Calculated properties

According to r²SCAN, MnAl [P4/mmm] (-0.75% uniaxial strain along [001]) has a volume per atom of 13.3 Å^3/atom.

At the GGA-PBEsol level, MnPtCu2 [P4/mmm] (P = 7.5 GPa) shows a volume per atom of 12.4 Å^3/atom.

According to GGA-PBEsol, Ti2Al2C3 [C2/m] has a volume per atom of 11.2 Å^3/atom.

At the r²SCAN level, In2GaSb3 [C2/c] shows a volume per atom of 26.7 Å^3/atom.

At the MS-B86bl level, Pt2NiGa [P4/mmm] shows a volume per atom of 13.6 Å^3/atom.

At the GGA-PBEsol level, FePd3Cu [Cmcm] shows a volume per atom of 13.5 Å^3/atom.

In the lab, CaAgAs (P-62m) shows a volume of 21.32 Å³/atom (diffraction). At the r²SCAN level, CaAgAs [P-6m2] shows a volume per atom of 23.0 Å^3/atom.

According to GGA-PBEsol, InGa4AlP6 [Pmm2] has a volume per atom of 21.0 Å^3/atom.

At the DFT-LDA level, RbAlS2 [Ama2] shows a volume per atom of 28.8 Å^3/atom.

At the HSE level, Ga4AlInN6 [R3] (-1% biaxial strain in the (11-20) plane) shows a volume per atom of 11.6 Å^3/atom.

At the DFT-LDA level, TaGe [Cmmm] shows a volume per atom of 18.4 Å^3/atom.

According to MACE-MPA-0 (machine-learned potential), Ba2FePtO6 [Fm-3m] (+1.6% biaxial strain parallel to (110)) has a volume per atom of 13.7 Å^3/atom.

According to GGA-PBEsol, La5Y3Sb8 [R-3m] (+2.25% biaxial strain in the (0001) plane) has a volume per atom of 32.3 Å^3/atom.

According to GGA-PBEsol, TaV3Ir2Co4 [Amm2] has a volume per atom of 12.4 Å^3/atom.

At the GGA-PBEsol level, CsFeO6I [P312] (P = 5 GPa) shows a volume per atom of 15.2 Å^3/atom.

At the rev-vdW-DF2 level, MnSnS4 [P2/m] (AFM, alternating (100) planes) shows a volume per atom of 19.8 Å^3/atom.

According to rVV10, Co2Ga2Se5 [P-3m1] has a volume per atom of 21.4 Å^3/atom.

When unstrained GaN (P63mc) is measured, the volume is 11.52 Å³/atom (diffraction). At the DFT-LDA level, B1 GaN (+0.75% biaxial strain parallel to (110)) shows a volume per atom of 9.3 Å^3/atom.

At the HSE03 level, VPdSi [Pnma] (remark: doubtful) shows a volume per atom of 14.4 Å^3/atom.

According to EAM (force field), Ti3Mg [Pm-3m] has a volume per atom of 19.0 Å^3/atom.

At the MACE-MPA-0 (machine-learned potential) level, HfMnCoRh [F-43m] (-0.5% uniaxial strain along [001]) shows a volume per atom of 14.9 Å^3/atom.

According to vdW-DF2, ZrSiC2 [P-4m2] has a volume per atom of 14.1 Å^3/atom.

According to r²SCAN, In3NAs2 [Imm2] has a volume per atom of 23.4 Å^3/atom.

At the PET-OMAD-S (machine-learned potential) level, ordered Hf2.5Zr0.5ZnO [Amm2] (P = 16 GPa) shows a volume per atom of 14.5 Å^3/atom.